Calculated properties

| compound | space group | case | functional | calculated band gap [eV] | measured |
|---|---|---|---|---|---|
| NaPO3 (sodium metaphosphate) | #160 | same cell size and shape as AgPO3 | HSE06@PBE | 4.57 | - |
| Sc2GaBN4 | #44 | - | DFT (PBEsol) | 0.00 | - |
| Pb2FeNbO6 | #225 | ferromagnetic | HSE06 hybrid DFT | 0.00 | PbFe0.5Nb0.5O3 (perovskite, Cm): band gap 2.67 eV (ceramic) |
| HfSn2SiO8 | #47 | (001)-plane biaxial strain: +2%, cell clamped out of plane | DFT (PBE) | 1.22 | - |